| compound | symmetry | system | functional | remark | volume [Å³/atom] | measured |
|---|---|---|---|---|---|---|
| In5N3As2 | C2 | - | r2SCAN | - | 19.8 | - |
| Cd2SnSiAs4 | I-42m | under uniaxial strain of +1.2% in the [100] direction | HSE12s | - | 26.1 | - |
| RhCuAl2 | Fm-3m | - | SCAN | - | 12.9 | - |
| Sb2Se3 | Fdd2 | - | PBEsol | - | 27.9 | Sb2Se3 (Pnma): volume = 26.92 Å³/atom (diffraction) |
| SrFeOsO6 | P312 | - | LDA+U | doubtful | 13.2 | - |
| FrOsF6 | R-3m | -2% biaxial strain in the (10-10) plane | PBEsol | - | 19.2 | - |
| NaCa2PO | P4/mmm | - | mBEEF | - | 19.1 | - |
| Bi3SbSe2Te4 | R3m | - | HSE06+D3(BJ) | - | 30.0 | - |
| La3RhZn2 | P4/mmm | - | PET-MAD-S 1.6 (machine-learned potential) | - | 24.8 | - |
| TiTa2NbC4 | Pmm2 | - | r²SCAN+SOC | - | 10.9 | - |
| SrHfPt | P4/nmm | - | LDA | - | 25.4 | - |
| Ti4Cd | Fmmm | - | optPBE-vdW | - | 18.0 | - |